First-principles data

Mg2ZrO4 in Imma was studied in PBEsol, where its E_form equals -3.01 eV/atom. NaS (sodium disulfide) in P-6m2 was studied in HSE06, where its volume per atom equals 22.8 A^3/atom. Experimentally, NaS (R-3m) has a volume of 26.23 Å³/atom (diffraction). Rh2Cu3 in R-3m (ε_biax = +1% in the (0001) plane) was studied in PBEsol, where its volume per atom equals 12.6 A^3/atom. LuMoN3 in Ama2 was studied in HSE06, where its E_form equals -0.88 eV/atom. Within LDA, LiSc2AuO2Te2 in P-4m2 is found to have a volume per atom of 16.9 A^3/atom. B2 rhodium aluminide in Pm-3m (ε_biax = +2% in the (111) plane) was studied in HSE06, where its minimum optical phonon frequency ω_min at the Γ point (imaginary modes negative) equals 250.2 1/cm. CuAg2Al in I4/mmm was studied in optB88-vdW, where its volume per atom equals 16.0 A^3/atom. Within mTASK, Cu2SiS3 in Cmc2_1 (ε_biax = -3% in the (001) plane) is found to have a calculated band-gap energy of 1.94 eV. Experimentally, unstrained Cu2SiS3 (Cc) has a band gap of 2.56 eV (powder). Within SevenNet-0 (machine-learned potential), Ru2PtPd in P4/mmm is found to have a volume per atom of 14.7 A^3/atom. YFeOSe2 in C2/m was studied in PBEsol+DMFT, where its max. long-lived d moment (PM state) equals 1.908 μB, its largest instantaneous d-electron local moment equals 2.303 μB and its QP mass enhancement equals 3.660. Within HSE06, ZnGa2SiP4 in I-42m is found to have a calculated band-gap energy of 2.17 eV. ordered CdSe0.5Te0.5 in Pmmn was studied in PBEsol, where its volume per atom equals 25.0 A^3/atom. Within r2SCAN, Rb3TeF in Pm-3m is found to have a minimum optical phonon frequency ω_min at the Γ point (imaginary modes negative) of 49.59 1/cm. Within PBEsol, PbSe2 (lead diselenide) in I4/mcm ((001) plane strained biaxially by +1.5%, remaining dimensions unchanged) (remark: without LO-TO splitting) is found to have a maximum zone-center phonon frequency (no LO-TO splitting) of 254 1/cm. Within r2SCAN, Nb2PtAl3 in P6_3/mmc (with the lattice vectors of Nb2NiAl3) is found to have a calculated band-gap energy of 0.00 eV. Mn3Pt2 in P4/mmm (+2% uniaxial strain parallel to [100]) was studied in PET-OMat-S (machine-learned potential) (remark: not the ground state), where its strain energy per atom equals 1.926 meV atom⁻¹ and its uniaxial tensile stress (negative in compression) equals 2.027 GPa.